compound & symmetry & case & method & remark & result & experiment \\
\hline
Fe$_{2}$Pt$_{3}$PdNi$_{2}$ & Pmm2, #25 & -1.6% strain applied along the [001] axis & DFT (PBEsol) & - & lattice constant a 3.750 Å; lattice constant b 3.802 Å; lattice constant c 7.331 Å; density 14.63 g/cm³; mean distance to the nearest neighbour 2.578 Å; shortest distance from Pd to its first shell of neighbours 2.593 Å & - \\
NaLaZr2O6 & P4/mmm & at 6 GPa & DFT (PBE) & - & lattice constant a 4.054 Å; lattice constant c 8.289 Å; density 5.367 g/cm³; mean distance to the nearest neighbour 2.199 Å; shortest distance from La to its first shell of neighbours 2.710 Å; longest distance from La to its first shell of neighbours 2.867 Å & - \\
ordered CoGe$_{0.5}$Si$_{0.5}$ & P2$_{1}$, #4 & -0.5% strain applied along the [010] axis & DFT (PBE) & - & energy relative to the unstrained cell 0.215 meV/atom; uniaxial stress, positive in tension -1.128 GPa & - \\
KMgSb & P4/nmm & -1.5% biaxial strain in the (001) plane & PET-MAD-S 1.6 (machine-learned potential) & - & energy relative to the unstrained cell 2.322 meV/atom; mean in-plane stress, positive in tension -0.797 GPa & - \\
ordered Mg$_{0.5}$Cd$_{0.5}$Se$_{0.25}$Te$_{0.75}$ & Pmmm, #47 & - & DFT (PBEsol) & - & theoretical band gap 0.00 eV & - \\
Ba$_{2}$RuTaO$_{6}$ & Fm$\bar{3}$m, #225 & - & DFT (LDA) & doubtful & spin polarisation near the Fermi level -23.06 %; largest spin moment on one atom 0.393 μB & - \\
TiSi$_{2}$O$_{6}$ & C222, #21 & at a pressure of 4 GPa & rigid-ion Morse (force field) & - & volume 15.0 Å³ per atom & - \\
antifluorite Li$_{2}$O & - & - & PBE+D3 & - & volume 8.1 Å³ per atom & volume = 8.19 Å³/atom (diffraction) \\
MnGa$_{4}$ & Im$\bar{3}$m, #229 & +3.6% biaxial strain parallel to (001) & DFT (PBE) & - & density 5.963 g/cm³; mean distance to the nearest neighbour 2.473 Å; shortest distance from Ga to its first shell of neighbours 2.473 Å; longest distance from Ga to its first shell of neighbours 2.473 Å; strain normal to the (001) plane -1.944 % & - \\
LiMgPtSn & F-43m & - & PBEsol+SOC & - & density of states within about 0.2 eV of the Fermi level 0.269 states/eV per atom; mean Fermi velocity 9.297 10⁵ m/s & - \\
WS2 & - & sheet & HSE06@PBE & - & electron affinity 3.56 eV & - \\
InLi$_{3}$O$_{2}$ & Cmce, #64 & - & DFT (LDA) & - & formation energy -1.46 eV per atom & - \\
ordered SnS$_{0.2}$Te$_{0.8}$ & I4/mmm, #139 & - & DFT (PBE) & - & volume 31.4 Å³ per atom & - \\
Li$_{2}$MnF$_{4}$ & Cmmm, #65 & -1% biaxial strain parallel to (001) & DFT (PBEsol) & - & lattice constant a 5.680 Å; lattice constant b 8.513 Å; lattice constant c 3.203 Å; density 3.106 g/cm³; mean distance to the nearest neighbour 1.887 Å; shortest distance from Li to its first shell of neighbours 1.836 Å & - \\
CrMo$_{3}$O$_{12}$ & Pm, #6 & - & rVV10 & - & volume 12.7 Å³ per atom & - \\
zinc-blende CdTe & - & ε = +1% along [001], all other strain components zero & DFT (PBE) & without LO-TO splitting & highest zone-center phonon 143 cm⁻¹ & unstrained CdTe (F-43m): highest zone-centre phonon = 141 cm⁻¹ (Raman scattering) \\
ordered W$_{0.5}$Mo$_{0.5}$N & P$\bar{3}$m1, #164 & -2% biaxial strain parallel to (11$\bar{2}$0) & DFT (PBEsol) & - & strain normal to the (11-20) plane 1.672 % & - \\
CdGa$_{2}$S$_{4}$ & Fd$\bar{3}$m, #227 & +1.2% strain applied along the [001] axis & mBJ & doubtful & hole mass (harmonic mean over directions) 0.830 m_e & unstrained CdGa2S4 (I-4): hole mass = 0.59 m_e (single crystal, 10 K, analysis of measured exciton spectra) \\
InGaO$_{3}$ & R3c, #161 & - & MACE-MPA-0+D3(BJ) (machine-learned potential) & - & lowest optical phonon at the zone centre (negative if imaginary) 130.4 cm⁻¹ & - \\
Zr$_{2}$HfN$_{3}$ & P$\bar{3}$m1, #164 & - & MACE-MPA-0 (machine-learned potential) & - & shear modulus (Hill average) 129.3 GPa; Young's modulus (Hill average) 332.5 GPa; elastic constant C11 422.8 GPa; elastic constant C12 163.6 GPa; elastic constant C13 189.6 GPa; elastic constant C33 396.4 GPa & - \\
ScGaO3 & Cm & - & PET-OMAD-S+D3(BJ) (machine-learned potential) & - & volume 10.9 Å³ per atom & - \\
ordered AlP$_{0.5}$As$_{0.5}$ & R3m, #160 & in the Ga$_{2}$PAs lattice & DFT (PBEsol) & - & mean distance to the nearest neighbour 2.381 Å; mean distance from the Al site to its 4 nearest neighbours 2.402 Å & - \\
ordered MgS$_{0.5}$Se$_{0.25}$Te$_{0.25}$ & R3m, #160 & - & PET-OMAD-S (machine-learned potential) & - & elastic constant C44 11.03 GPa & - \\
Ga4PAs2Sb & Amm2 & -2% uniaxial strain along [010] & DFT (PBE) & - & theoretical band gap 0.00 eV & - \\